First-principles data

Crystal, Symmetry, Case, Method, Remark, Result, measured
Sn2GeSe6, C2/m, "sheet, 1 layer", r²SCAN+D3(BJ), -, electron affinity 5.46 eV, -
AlB3N2P2, Cm, -, PBEsol+D3, doubtful: it includes the strain energy of another functional's geometry, formation energy per atom -0.42 eV atom⁻¹, -
Hf3TiSe8, -, "neutral Se-on-Hf antisite in a sheet, 36-atom cell", PBE, -, electron affinity 5.15 eV, -
BaPbTi2O6, #99, -, PBE, -, calculated electronic band gap 1.88 eV, -
ordered HgSe0.5Te0.5 (11-20) surface, #156, thickness t = 6.6 Å, HSEsol, -, ionization potential 5.79 eV, -
GeSb2Se2Te2, R3m, -, rev-vdW-DF2, without LO-TO splitting, highest optical phonon frequency at Γ 183 cm^-1, -
InGaTe2, P-6m2, "P substituting for Te (next to 3 Ga), 1 in 16", PBE+D3(BJ), -, substitution energy E_sub 0.74 eV, -
PtNiSi2, #26, -, PBE, -, a-axis lattice constant 3.475 angstrom; lattice constant b 5.861 angstrom; unit cell dimension c 5.409 angstrom; density 9.344 g/cm^3; ⟨dNN⟩ 2.338 angstrom; closest atom–atom distance 2.317 angstrom, -
Co3Al2GeO8, #44, "Ni_Co (6-fold site), on 1 of 6 sublattice sites", HSE06, -, total magnetization of the cell 3 Bohr magnetons; maximum local spin moment 2.517 Bohr magnetons, -
Ni2O3 (0001) surface, #167, thickness t = 8.8 Å, PBE, -, ⟨dNN⟩ 1.869 angstrom; slab thickness d between the centres of the outermost atoms 7.421 angstrom; closest atom–atom distance 1.812 angstrom, -
Pt3TeSe5, #146, -, PBE+D3(BJ), -, mixing energy relative to PtSe2 and PtTe2 in the P-3m1 structure 8.103 meV/atom, -
PbSiO3, #8, -, LDA, -, mean atomic volume 13.8 Å^3/atom, PbSiO3 (P2/c): volume 14.79 Å³/atom (diffraction)
AuCuSn8 (010) surface, #21, thickness t = 12.2 Å, PBE, -, workfunction 4.01 eV, -
W2Mo2Se7Te, #6, -, PBE+D3(BJ), -, a-axis lattice constant 5.721 angstrom; lattice constant b 3.307 angstrom; unit cell dimension c 12.92 angstrom, -
rutile GeO2 (100) surface, -, thickness t = 11.1 Å, PBE, -, ionization potential 8.15 eV, -
Heusler VMn2Al, Fm-3m, -, PBE, doubtful, mean atomic volume 12.3 Å^3/atom, -